Computed values

Li4Mg3Cd (space group R-3m), Cu substituting for Mg (8-fold site), 1 in 12 by r2SCAN -> cell length a 4.718 Å, lattice constant c 23.09 Å, average bond length at the dopant site (8 nearest neighbors) 2.761 Å, change in cell volume per atom -2.778 %
InGa2AlP4 (space group Cm), Ge substituting for Ga (site 2 of 2), 25% Ge by r2SCAN -> cell length a 14.57 Å, unit-cell parameter b 3.936 Å, lattice constant c 6.876 Å, average bond length at the dopant site (4 nearest neighbors) 2.441 Å, change in cell volume per atom 1.047 %
cubic BaCl2 (space group Fm-3m) by PBE -> cell length a 7.390 Å, crystallographic density D_x 3.426 g/cm³, average nearest-neighbor distance 3.200 Å, minimum atomic pair distance r_min 3.200 Å; vs measured: a = 7.34 Å (diffraction); BaCl2 (Pnma): density 3.9 g/cm³ (given as relative density)
Na3As-type Na3Sb by PBE -> cell length a 5.361 Å, lattice constant c 9.533 Å, crystallographic density D_x 2.670 g/cm³, average nearest-neighbor distance 3.133 Å, minimum atomic pair distance r_min 3.095 Å; vs measured: a = 5.366, c = 9.515 Å (hexagonal), density 2.67 g/cm³ (hexagonal, calculated density)